Ba2FeTaO6 (P4/mmm) by PET-OMat-S (machine-learned potential) (remark: not the ground state) => volume 14 Å^3/atom
Co₂NiCu (P2₁/m) by GGA-PBEsol => volume 11 Å^3/atom
Nb₄B₂GeSe (P6̄m2) by GGA-PBEsol => volume 15 Å^3/atom
β-molybdenum monoboride (Cmcm), [010] axis strained uniaxially by -1.6% by PET-MAD-S 1.6 (machine-learned potential) => volume 10 Å^3/atom [measured: unstrained MoB (I41/amd): volume 10.23 Å³/atom (diffraction)]
NTe (Cmcm), unrelaxed symmetry: Cmcm by r2SCAN+rVV10 => volume 19 Å^3/atom
Bi5As4Se (Immm) by GGA-PBEsol => volume 27 Å^3/atom
ordered In₀.₈₇₅Ga₀.₁₂₅Se₀.₅S₀.₅ (P3m1), external pressure of 2 GPa by CHGNet 0.3.0+D3(BJ) (machine-learned potential) => volume 25 Å^3/atom
Ti₃SiGe (Cmcm) by GGA-PBEsol => volume 16 Å^3/atom
Mg₃CoAu₂ (P4/mmm) by GGA-PBEsol => volume 16 Å^3/atom
KCd₂Mg₂As₃ (R3̄m) by vdW-DF-cx => volume 25 Å^3/atom
LuCuHgAs₂ (P3m1) by GGA-PBEsol => volume 21 Å^3/atom
FePTe (P21/c) by r²SCAN => volume 17 Å^3/atom
VNbO₄ (I4̄m2) by PET-OMat-S (machine-learned potential) => volume 13 Å^3/atom
Zr₂W₃TiC₆ (P4mm), +1% (100) biaxial strain by r²SCAN => volume 11 Å^3/atom
NbSeSH (R3m), [112̄0] axis strained uniaxially by -3% by HSE06+D3 => volume 15 Å^3/atom
C₉H₇Sb₃ (P1̄) by r2SCAN+D3(BJ) => volume 13 Å^3/atom